First-principles data

compound & space group & system & method & remark & result & measured \\
\hline
Ge2ZrSnO6 & R3m & - & MACE-MPA-0 (machine-learned potential) & - & atomic volume 15 Å3/atom & - \\
CaZn2P2 & #164 & biaxially strained by -1% in the (0001) plane & PBEsol+D3(BJ) & - & atomic volume 18 Å3/atom & unstrained CaZn2P2 (P-3m1): volume 19.31 Å³/atom (diffraction) \\
Al2SeS & - & two-dimensional crystal & DFT-PBE & - & electron affinity 3.9 eV & - \\
cubic ZnS & - & - & MACE-MPA-0 (machine-learned potential) & - & ΔE relative to P3m1 -1.77 meV atom⁻¹ & - \\
Co8SiGe3 & #44 & - & MACE-MPA-0 (machine-learned potential) & - & atomic volume 11 Å3/atom & - \\
ScCoGa5 & #123 & - & WC & - & mean density of states in a window of roughly ±0.2 eV centred on EF 0.304 states/eV per atom & - \\
TaSi4C5 & #156 & - & DFT-r2SCAN & doubtful: it includes the strain energy of another functional's geometry & formation energy per atom -0.2 eV atom⁻¹ & - \\
HgCd3S2Se2 & #156 & biaxially strained by +2% in the (0001) plane & Stillinger-Weber (force field) & - & strain energy 7.660 meV atom⁻¹; mean biaxial stress (tension positive) 2.275 GPa & - \\
SbB5N6 & #38 & - & GFN1-xTB (tight binding) & without LO-TO splitting & ω_max(Γ) 1526 cm-1 & - \\
BaSe3 & P-421m & - & WC & - & lowest zone-center optical phonon frequency (negative if imaginary) 58.21 cm-1 & - \\
PdNiGe & #156 & - & r2SCAN+rVV10 & doubtful: it includes the strain energy of another functional's geometry & formation energy per atom -0.3 eV atom⁻¹ & - \\
HfZr2VO8 & #121 & - & DFT-PBEsol & - & atomic volume 11 Å3/atom & - \\